MgZn2S3 (Imm2), on the lattice of MgZn2Se3 by HISS → calculated E$_g$^dir 3.511 eV
ZnAgCl$_3$ (P$\bar{3}$1m) by r²SCAN → calculated E$_g$^dir 3.029 eV
AgHg$_2$BSe$_4$ (I$\bar{4}$), biaxially strained by -0.8% in the (001) plane by r²SCAN (remark: doubtful: the gap is so narrow that the bands may be crossed or inverted) → calculated E$_g$^dir 0.123 eV
ordered CsAgSe$_{0.5}$Te$_{0.5}$ (P$\bar{6}$m2) by SCAN+rVV10 → calculated E$_g$^dir 0.202 eV
ordered ZnSe$_{0.5}$Te$_{0.5}$ (R3m), biaxially strained by +2% in the (0001) plane by HSE → calculated E$_g$^dir 1.513 eV [lab value: unstrained ZnSe0.5Te0.5 (alloy, F-43m): band gap 2.12 eV]
GaAl$_3$BAs$_5$ (R3m) by GW (G0W0@r2SCAN) → calculated E$_g$^dir 1.102 eV
NBrCl (P$\bar{1}$) by ωB97X → calculated E$_g$^dir 8.271 eV
Cu3Sc3SeS5 (P31m) by rev-vdW-DF2 → calculated E$_g$^dir 0.377 eV
AlGeTe$_3$ (P$\bar{3}$1m) by DD-r2SCANH → calculated E$_g$^dir 1.914 eV
Ca$_2$PF (Pmmn) by DD-PBE0 → calculated E$_g$^dir 2.216 eV
SiGe7 (I-42m) by HSE → calculated E$_g$^dir 1.116 eV
wurtzite GaAs (P63mc), +1.5% biaxial strain in the (11-20) plane by HSE → calculated E$_g$^dir 0.967 eV, strain-induced change in total energy 5.080 meV/atom, mean in-plane stress σ$_∥$ (positive = tensile) 2.322 GPa [lab value: unstrained GaAs (zincblende, F-43m): band gap 1.42 eV (297 K, earlier measurement quoted from literature)]